DFT results

Q: What does PBEsol give for CsLu7Se11 [Cmce]?
A: The atomic volume is 27.8 Å³/atom.
In experiments on it, the volume is 28.19 Å³/atom (293 K, diffraction).

Task: estimate the rVV10 result for scheelite strontium tungstate [I4_1/a].
Answer: atomic volume 15.0 Å³/atom

Task: estimate the revTPSS result for CsInCl3 [I4/m].
Answer: atomic volume 32.8 Å³/atom

Task: estimate the PBE result for corundum-type V2O3 [R-3c].
Answer: atomic volume 9.9 Å³/atom
In the lab, V2O3 (R-3c) shows a volume of 9.91 Å³/atom (diffraction).

Q: What does PBE+U give for chalcopyrite AgFeSe2?
A: The atomic volume is 25.3 Å³/atom.

Task: estimate the rev-vdW-DF2 result for BaV6O11 [P6_3/mmc].
Answer: atomic volume 10.5 Å³/atom

Task: estimate the PET-MAD (a learned potential that was trained on r2SCAN), at its own relaxed structure and not DFT's result for α-tungsten disilicide.
Answer: atomic volume 13.3 Å³/atom
Experimentally, it has a volume of 13.48 Å³/atom (diffraction).

Task: estimate the optB86b-vdW result for TiAu2 [I4/mmm].
Answer: atomic volume 16.8 Å³/atom
In experiments on it, the volume is 16.74 Å³/atom (diffraction).

Task: estimate the PBE0 result for Cs2Hg3S4 [Ibam].
Answer: atomic volume 30.5 Å³/atom
When it is measured, the volume is 29.19 Å³/atom (293 K, diffraction).

Q: What does rev-vdW-DF2 give for Li3NiCoMnO6 [C2]?
A: The atomic volume is 8.4 Å³/atom.

Task: estimate the BLYP result for chromium tetraphosphide [C2/c].
Answer: atomic volume 16.4 Å³/atom

Task: estimate the SCAN result for jalpaite Ag3CuS2.
Answer: atomic volume 18.1 Å³/atom
Experimentally, Ag3CuS2 (I41/amd) has a volume of 18.41 Å³/atom (diffraction).